DFT results

Nb1 O8 Sc1 Zr2 (I-4) by HSE06 hybrid DFT → density 5.636 g/cm³, mean distance to the nearest neighbour 1.995 Å, lattice constant a 5.042 Å, lattice constant c 10.39 Å, mean distance from the Sc site to its 8 nearest neighbours 2.253 Å
Hg1 S1 Te3 Zn3 (P3m1) by r2SCAN meta-GGA → volume 27.9 Å³/atom
1T-HfS2 (P-3m1), +0.75% uniaxial strain along [11-20] by HSE06+D3(BJ) → calculated band gap 1.85 eV [experiment: unstrained HfS2 (1T layered, P-3m1): band gap = 2.0 eV]
C4 Ti3 V1 (Cmmm) by LDA+SOC → density of states within about 0.2 eV of the Fermi level 0.329 states/eV per atom
Al2 As1 In1 P2 (I-4m2) by MS2 (remark: doubtful: it includes the strain energy of another functional's geometry) → formation energy -0.51 eV/atom
Al1 Au1 Se2 (P4$_{2}$/m), lattice fixed to that of AgAlSe$_{2}$ by evGW@r2SCAN → calculated band gap 4.62 eV
Ni2 Si2 Ta1 (I4/mmm) by WC (remark: doubtful: it includes the strain energy of another functional's geometry) → formation energy -0.55 eV/atom
Ag2 Cu1 Se4 Sn1 (I-4) by r2SCAN meta-GGA → density of states within about 0.2 eV of the Fermi level 0.625 states/eV per atom
Al1 As1 C2 Zr4 (P-6m2) by HSE03 → calculated band gap 0.00 eV
Au1 Nb1 Ta1 Ti1 (P4mm), lattice fixed to that of HfTiNbAu by DFT (PBEsol) (remark: without LO-TO splitting) → highest zone-center phonon 239 cm-1
In1 Mn1 (P6/mmm), uniaxial strain ε = -1% along [11-20] by DFT (PBEsol) → magnetic moment 1.38 μB/atom
Al2 Ca1 O4 (P2$_{1}$/m), (001) biaxial strain, ε = +1.6% by rigid-ion Morse (force field) → energy relative to the unstrained cell 6.184 meV/atom, mean in-plane stress, positive in tension 5.934 GPa
Hf2 Pt1 Ta3 (R-3m), lattice fixed to that of Hf$_{2}$V$_{3}$Pt by PET-OMat-S (machine-learned potential) (remark: without LO-TO splitting) → highest zone-center phonon 325 cm-1
Cd3 S1 Se3 Te1 Zn2 (Cm) by HSE06 hybrid DFT → volume 26.8 Å³/atom
In3Te4 (R-3m), -1% biaxial strain in the (0001) plane by DFT-LDA → volume 29.3 Å³/atom
NiAs-type BaO (P63/mmc) by DFT (PBEsol) → volume 20.1 Å³/atom
ordered AlAs$_{0.8}$Sb$_{0.2}$ (I-4m2) by GFN1-xTB (tight binding) → volume 22.4 Å³/atom
B1 Cu4 P1 (P4/mmm) by HSEsol → density of states within about 0.2 eV of the Fermi level 0.332 states/eV per atom
Ca2PdAuP2 (Amm2) by r2SCAN meta-GGA → volume 20.4 Å³/atom
Ca2 Ga1 Li3 (Cm), lattice fixed to that of Ca$_{2}$Au$_{3}$Ga by DFT (PBEsol) → density of states within about 0.2 eV of the Fermi level 0.653 states/eV per atom, Drude plasma energy (mean over directions) 3.024 eV, resistivity times mean free path, ρλ (mean over directions) 19.12 10⁻¹⁶ Ω m²
ordered HgS$_{0.25}$Se$_{0.75}$ (Pmmm) by HSE06 hybrid DFT → calculated band gap 0.00 eV
KRbSe (F-43m) by DFT (PBEsol) → volume 39.2 Å³/atom
Al3 As1 Ga1 N3 (P3m1) by DFT (PBEsol) → lowest optical phonon at the zone centre (negative if imaginary) 58.57 cm⁻¹
Cu1 S4 V2 (Imm2), pressure: 5 GPa by r2SCAN meta-GGA → lowest optical phonon at the zone centre (negative if imaginary) -56.44 cm⁻¹
Be1 Os1 Si1 (I4mm) by DFT (PBEsol) → hole mass (harmonic mean over directions) 0.309 m_e, shear modulus (Hill average) 202.4 GPa, Young's modulus (Hill average) 480.0 GPa, elastic constant C11 479.2 GPa, elastic constant C12 137.8 GPa
Sb1 Ta1 Zn2 (I-4m2) by DFT (PBEsol) → volume 16.7 Å³/atom
ordered Hf$_{0.5}$Zr$_{0.5}$Rh$_{3}$ (P4/mmm), lattice fixed to that of HfNbRh$_{6}$ by DFT (PBEsol) → resistivity from phonons at 300 K (in the basal plane) 10.51 μΩ cm, resistivity from phonons at 300 K (along c) 10.28 μΩ cm, electron-phonon coupling constant λ 0.327, electrons' mean free path at 300 K 8.851 nm
Al1 P1 Se1 Si1 (P3m1) by SCAN+rVV10 → electron effective mass 0.48 m_e
Bi1 In1 Mg1 (F-43m), pressure: 3 GPa by r2SCAN meta-GGA → lattice constant a 7.028 Å, density 6.660 g/cm³, mean distance to the nearest neighbour 3.043 Å, mean distance from the In site to its 8 nearest neighbours 3.043 Å
LaNi2As2 (Fmmm) by HISS+SOC → density of states within about 0.4 eV of the Fermi level 0.271 states/eV per atom
Ge1 Ir1 Li1 Zr1 (F-43m) by HSE06 hybrid DFT (remark: doubtful: it includes the strain energy of another functional's geometry) → formation energy -0.93 eV/atom
Al7 As5 P1 Sb1 (R3m) by DFT (PBEsol) → formation energy -0.39 eV/atom